{"compound": "Br4CsLi2Rb", "space_group": "Imm2", "system": "shear strain of +1.2% between the [100] and [010] directions", "method": "r²SCAN", "calculated band gap [eV]": 4.96}
{"compound": "As2CdCoMgO8", "space_group": "P1", "system": "+1.6% biaxial strain in (001), no Poisson relaxation", "method": "HSE", "calculated band gap [eV]": 3.31}
{"compound": "C2PSeZr4", "space_group": "P-6m2", "system": "in the unit cell of Ti4C2PSe", "method": "vdW-DF-cx", "calculated band gap [eV]": 0.00}
{"compound": "AlInS2Se", "space_group": "Cmc21", "system": "-1.5% biaxial strain parallel to (010)", "method": "DD-r2SCANH", "calculated band gap [eV]": 3.27}
{"compound": "ScPO4 (scandium phosphate)", "space_group": "Cmcm", "method": "r²SCAN", "calculated band gap [eV]": 4.00, "measured": "ScPO4 (I41/amd): optical gap = 7.5 eV (powder, exciton peak in VUV luminescence excitation spectrum)"}
{"compound": "Zr3AlO", "space_group": "Cmcm", "system": "+0.5% biaxial strain in the (001) plane", "method": "r²SCAN", "calculated band gap [eV]": 0.00}
{"compound": "Cl6Mg2Pb", "space_group": "P-31m", "system": "+3% biaxial strain in (0001), no Poisson relaxation", "method": "RS-DDH", "calculated band gap [eV]": 6.18}
{"compound": "FeMn7", "space_group": "Fm-3m", "method": "LDA (VWN)", "calculated band gap [eV]": 0.00}
{"compound": "CdMgSSe2Zn", "space_group": "P1", "method": "HSE", "calculated band gap [eV]": 2.55}
{"compound": "Au2KP", "space_group": "I-42d", "system": "+1.5% biaxial strain parallel to (001)", "method": "GGA-PBEsol", "calculated band gap [eV]": 0.74}
{"compound": "In2Ni3PdZr2", "space_group": "P-4m2", "method": "LAK", "calculated band gap [eV]": 0.00}
{"compound": "Ge12SiSn", "space_group": "R3m", "method": "SOGGA", "calculated band gap [eV]": 0.00}
{"compound": "SiO2 (silica)", "space_group": "Cc", "system": "shear strain of +1.5% between the [010] and [001] directions", "method": "DD-RSH-CAM", "calculated band gap [eV]": 10.88, "measured": "unstrained SiO2 (phase not stated): band gap = 9.0 eV (indirect)"}
{"compound": "S4Se4SiSn3", "space_group": "P2/m", "system": "-0.75% biaxial strain parallel to (100)", "method": "r2SCAN+D3(BJ)", "calculated band gap [eV]": 0.93}
{"compound": "S4TaV", "space_group": "P21212", "method": "GGA-PBEsol", "calculated band gap [eV]": 0.00}
{"compound": "1T-hafnium diselenide", "space_group": "P-3m1", "system": "+3% [1-100] uniaxial strain", "method": "B1WC", "calculated band gap [eV]": 1.24, "measured": "unstrained HfSe2 (P-3m1): band gap = 1.13 eV"}
{"compound": "YCo2Mg3", "space_group": "P6/mmm", "method": "PBEsol+DMFT", "calculated band gap [eV]": 0.00}
{"compound": "As4CaCdGe2", "space_group": "P1", "method": "r²SCAN", "calculated band gap [eV]": 0.54}
{"compound": "Na4TeO5", "space_group": "I4", "method": "EV93", "calculated band gap [eV]": 2.24}
{"compound": "Au4CdNi", "space_group": "P4/mmm", "method": "GGA-PBEsol", "calculated band gap [eV]": 0.00}
{"compound": "BrFSn", "space_group": "P21/m", "method": "r2SCAN+rVV10", "calculated band gap [eV]": 2.83}
{"compound": "Co4SnU", "space_group": "F-43m", "system": "+0.5% [111] uniaxial strain", "method": "HISS", "calculated band gap [eV]": 0.00}
{"compound": "Ca4ClHN2", "space_group": "R-3m", "method": "MGGAC", "calculated band gap [eV]": 2.64}
{"compound": "molybdenum trioxide-II", "space_group": "P21/m", "system": "shear strain of +3% between the [100] and [010] directions", "method": "LDA", "calculated band gap [eV]": 1.85, "measured": "unstrained MoO3 (Pnma): optical gap = 3.0 eV (optical absorption)"}